In the lab, YTaO4 (C2/c) at ambient pressure shows a band gap of 5.0 eV (transmittance). When YTaO4 [P-4m2] (at 10 GPa) is calculated with HSE06@PBE, the computed minimum direct band gap is 4.855 eV.